When perovskite potassium zinc fluoride (+2.4% (110) biaxial strain) is calculated with PBEsol (remark: doubtful), the hole mass (harmonic mean over directions) is 1.114 m_e.

We ran r2SCAN on TaNb5W4Co2 [I4mm] (on the lattice of TaNb5W4Mo2) and found that its density of states within about 0.4 eV of the Fermi level is 0.737 states/eV per atom, its spin polarisation near the Fermi level is 22.03 % and its largest spin moment on one atom is 1.707 μB.

We ran PBEsol on Zr4N5 [I4/m, No. 87] (+0.8% (001) biaxial strain) and found that its density of states within about 0.2 eV of the Fermi level is 0.194 states/eV per atom, its energy relative to the unstrained cell is 1.624 meV/atom and its mean in-plane stress, positive in tension is 2.658 GPa.

When FeMnNi2 [Pmm2, No. 25] is calculated with MEAM (force field), the transverse speed of sound in a polycrystal is 2.847 km/s and the elastic Debye temperature is 419.7 K.

We ran HSE06 on Si3GeC2 [Cmc21, No. 36] (under uniaxial strain of +1% in the [100] direction) and found that its calculated smallest direct gap is 2.179 eV, its hole mass (harmonic mean over directions) is 0.660 m_e, its energy relative to the unstrained cell is 1.318 meV/atom and its uniaxial stress, positive in tension is 3.250 GPa.

We ran MACE-MPA-0+D3(BJ) (machine-learned potential) on rhombohedral perovskite lanthanum aluminate and found that its shear modulus (Hill average) is 106.2 GPa, its Young's modulus (Hill average) is 269.7 GPa, its elastic constant C11 is 341.7 GPa, its elastic constant C12 is 139.5 GPa, its elastic constant C13 is 99.97 GPa and its elastic constant C33 is 394.9 GPa. As measured, it has a C11 of 337 GPa (Brillouin scattering and ultrasound), a C12 of 151 GPa (Brillouin scattering and ultrasound), a C13 of 93 GPa (Brillouin scattering and ultrasound) and a C33 of 411 GPa (Brillouin scattering and ultrasound).

When LaH2Br [R-3m] (on the lattice of LaH2I) is calculated with r²SCAN+D3(BJ), the hole mass (harmonic mean over directions) is 0.600 m_e, the elastic constant C11 is 87.80 GPa, the elastic constant C12 is 20.16 GPa, the elastic constant C13 is -2.61 GPa and the elastic constant C33 is -4.12 GPa.

We ran HSE06 on Ca2TeSe [P4/mmm, No. 123] and found that its calculated smallest direct gap is 0.899 eV.

We ran PBEsol on Cd2Hg2SeTe3 [Cm] and found that its formation energy is -0.26 eV per atom.

When Heusler SnCo2Mn (under uniaxial strain of +1% in the [110] direction) is calculated with r2SCAN, the density of states within about 0.2 eV of the Fermi level is 0.447 states/eV per atom, the mean Fermi velocity is 4.763 10⁵ m/s, the spin polarisation near the Fermi level is 14.45 %, the largest spin moment on one atom is 3.475 μB, the orbital moment of the most magnetic element is 0.019 μB and the energy relative to the unstrained cell is 0.978 meV/atom. As measured, unstrained SnCo2Mn (L2_1, Fm-3m) has an ordered moment of 3.6 μB (for Mn).

We ran r2SCAN on Cu3Ti [Fm-3m, No. 225] and found that its formation energy is -0.06 eV per atom.

When InTlCl6 [C2, No. 5] (-2.4% (001) biaxial strain) is calculated with HSE06+D3, the volume is 27.7 Å³ per atom.